Calculated properties

compound; symmetry; system; theory; remark; result; observed
Sb₂Se₂Te; R3̄m; -; HSE06+D3(BJ); -; "calculated largest energy gap near the Fermi level 0.723 eV; calculated energy of the lowest unoccupied state relative to the highest occupied state 0.723 eV"; -
Ag₂Al₂STe₃; C2; O atom occupying a S lattice site, 1 in every 4 substituted; PBEsol; -; "calculated largest energy gap near the Fermi level 1.192 eV; calculated energy of the lowest unoccupied state relative to the highest occupied state 1.192 eV"; -
Ga₈Te₃Se₅; Pm; Br atom occupying a Te lattice site (site 1 of 3), 1 in every 6 substituted; r2SCAN-L; doubtful; calculated largest energy gap near the Fermi level 0.592 eV; -
copper(I) tetrathiophosphate (Cu₃PS₄); I4̄2m; -; PBEsol; -; "calculated largest energy gap near the Fermi level 0.973 eV; calculated energy of the lowest unoccupied state relative to the highest occupied state 0.973 eV"; -
InClBr2; P1; Te substituting for Cl (site 2 of 2), 1 in 8; LDA; -; "calculated largest energy gap near the Fermi level 1.264 eV; calculated energy of the lowest unoccupied state relative to the highest occupied state 0.432 eV"; -
indium gallium aluminum nitride (In₃GaAl₃N₇); R3m; neutral missing In atom (site 2 of 3), 42-atom simulation cell; HSE06; -; "calculated largest energy gap near the Fermi level 0.482 eV; calculated energy of the lowest unoccupied state relative to the highest occupied state 0.482 eV; net spin magnetic moment per cell 3 μB; highest spin magnetic moment among all atomic sites 0.673 μB"; -
Cu₂CdGeSe₂Te₂; C2; -; r2SCAN; -; "calculated largest energy gap near the Fermi level 0.225 eV; calculated energy of the lowest unoccupied state relative to the highest occupied state 0.158 eV"; -
InGaSSe; C2/m; neutral Ga vacancy, 24-atom cell; GW (G0W0@r2SCAN); -; calculated largest energy gap near the Fermi level 1.277 eV; -
lithium iron titanium oxide (LiFeTi₂O₆); R3; -; OFR2; not the ground state; "calculated largest energy gap near the Fermi level 1.113 eV; calculated energy of the lowest unoccupied state relative to the highest occupied state 1.113 eV"; -
Cd₅HgS₄Se₂; P3m1; neutral missing Cd atom (site 4 of 5), 36-atom simulation cell; r2SCAN; doubtful: the moment doesn't fit the electron count, so bands are partly filled on this k-mesh; "calculated largest energy gap near the Fermi level 0.726 eV; calculated energy of the lowest unoccupied state relative to the highest occupied state 0.000 eV"; -
Cu₂GeO₃; Cc; Si atom occupying a Ge lattice site, 16.7% Si doping; HSE06; -; "calculated largest energy gap near the Fermi level 1.804 eV; calculated energy of the lowest unoccupied state relative to the highest occupied state 1.804 eV"; -
CdI2-type silicon(IV) sulfide; P3̄m1; Fe atom occupying a Si lattice site, 1 in every 9 substituted; DD-r2SCANH; doubtful; calculated largest energy gap near the Fermi level 1.319 eV; -
tetragonal scheelite bismuth vanadium tetraoxide; I4₁/a; Ir atom occupying a vanadium lattice site, 1 in every 4 substituted; HSE06; -; "calculated largest energy gap near the Fermi level 1.639 eV; calculated energy of the lowest unoccupied state relative to the highest occupied state 1.639 eV; net spin magnetic moment per cell 2 μB; highest spin magnetic moment among all atomic sites 0.858 μB"; -
ZrSn4S7Se3; P3m1; neutral Se-on-Sn antisite (site 1 of 4), 45-atom cell; r2SCAN+D3(BJ); -; "calculated largest energy gap near the Fermi level 0.891 eV; calculated energy of the lowest unoccupied state relative to the highest occupied state 0.891 eV"; -
Mg2GaAl3O8; R3m; N substituting for O (next to 3 Al and 1 Mg), 1 in 32; HSE06; -; "calculated largest energy gap near the Fermi level 2.356 eV; calculated energy of the lowest unoccupied state relative to the highest occupied state 2.349 eV; net spin magnetic moment per cell 1 μB; highest spin magnetic moment among all atomic sites 0.627 μB"; -
zinc titanium niobium oxide (ZnTiNb₂O₈); P2; neutral Ti-on-Nb antisite defect (6-fold site), 24-atom simulation cell; r2SCANh; -; "calculated largest energy gap near the Fermi level 2.049 eV; calculated energy of the lowest unoccupied state relative to the highest occupied state 1.727 eV; net spin magnetic moment per cell 1 μB; highest spin magnetic moment among all atomic sites 0.470 μB"; -
wurtzite-stannite CZGeS; -; Ga atom occupying a Ge lattice site, 1 in every 4 substituted; r2SCAN+D3(BJ)-ATM; -; "calculated largest energy gap near the Fermi level 1.044 eV; calculated energy of the lowest unoccupied state relative to the highest occupied state 0.000 eV"; undoped Cu2ZnGeS4 (orthorhombic, Pmn21): band gap = 2.1 eV
indium gallium nitride (InGa₆N₇); R3; -; HSE06; -; "calculated largest energy gap near the Fermi level 2.519 eV; calculated energy of the lowest unoccupied state relative to the highest occupied state 2.519 eV"; -
In₂GaP₂As; Cm; -; RS-DDH; -; "calculated largest energy gap near the Fermi level 1.067 eV; calculated energy of the lowest unoccupied state relative to the highest occupied state 1.067 eV"; -
magnesium mercury zinc telluride (MgHg₂Zn₃Te₆); P3m1; -; r2SCAN; -; "calculated largest energy gap near the Fermi level 0.730 eV; calculated energy of the lowest unoccupied state relative to the highest occupied state 0.730 eV"; -
strontium calcium indium arsenide (Sr₂CaIn₂As₄); P1̄; neutral interstitial O, 36-atom simulation cell; HSE06; -; "calculated largest energy gap near the Fermi level 0.808 eV; calculated energy of the lowest unoccupied state relative to the highest occupied state 0.808 eV"; -
Bi₂Se₃O₁₀; C2/c; Zn atom occupying a Se lattice site (4-fold site), 1 in every 6 substituted; WC; -; "calculated largest energy gap near the Fermi level 2.360 eV; calculated energy of the lowest unoccupied state relative to the highest occupied state 0.000 eV"; -
2H-indium monoarsenide; -; Ti atom occupying an In lattice site, 1 in every 18 substituted; HSE06+SOC; -; calculated largest energy gap near the Fermi level 0.538 eV; InAs (wurtzite, P63mc): band gap = 0.48 eV (nanostructure, 10 K, polarized photocurrent spectroscopy)
Al4ZrTiO10; Amm2; -; r2SCAN+D3(BJ); -; "calculated largest energy gap near the Fermi level 3.712 eV; calculated energy of the lowest unoccupied state relative to the highest occupied state 3.712 eV"; -
lutetium scandium zirconium oxide (LuScZrO₅); Cmc2₁; neutral missing Lu atom, 32-atom simulation cell; HSE06; -; "calculated largest energy gap near the Fermi level 3.032 eV; calculated energy of the lowest unoccupied state relative to the highest occupied state 2.147 eV; net spin magnetic moment per cell 3 μB; highest spin magnetic moment among all atomic sites 0.828 μB"; -
potassium indium double tungstate (KInW₂O₈); P3̄m1; neutral missing O atom (3-fold site), 36-atom simulation cell; CAM-B3LYP; -; "calculated largest energy gap near the Fermi level 7.474 eV; calculated energy of the lowest unoccupied state relative to the highest occupied state 7.474 eV"; -
Rb2MnF5; P4/mmm; Mg substituting for Mn, 1 in 4; PBE0; doubtful; calculated largest energy gap near the Fermi level 3.105 eV; -
Al₄PAsSb₂; Pmm2; -; r2SCAN+D4; -; "calculated largest energy gap near the Fermi level 0.988 eV; calculated energy of the lowest unoccupied state relative to the highest occupied state 0.988 eV"; -
Ag2HgGeS3Te; Cm; -; HISS; -; "calculated largest energy gap near the Fermi level 1.297 eV; calculated energy of the lowest unoccupied state relative to the highest occupied state 1.297 eV"; -
cesium gallium selenide (CsGaSe₂); C2; neutral missing Se atom (4-fold site), 32-atom simulation cell; DD-PBE0; -; "calculated largest energy gap near the Fermi level 3.549 eV; calculated energy of the lowest unoccupied state relative to the highest occupied state 3.549 eV"; -
4H-ZnS; P63mc; Re substituting for Zn (site 2 of 2), 1 in 16; DSH; -; "calculated largest energy gap near the Fermi level 1.298 eV; calculated energy of the lowest unoccupied state relative to the highest occupied state 0.000 eV"; undoped ZnS (4H, P63mc): band gap = 3.85 eV
BaMgPF; P4/nmm; neutral missing P atom, 64-atom simulation cell; B3PW91; -; "calculated largest energy gap near the Fermi level 1.698 eV; highest spin magnetic moment among all atomic sites 0.009 μB"; -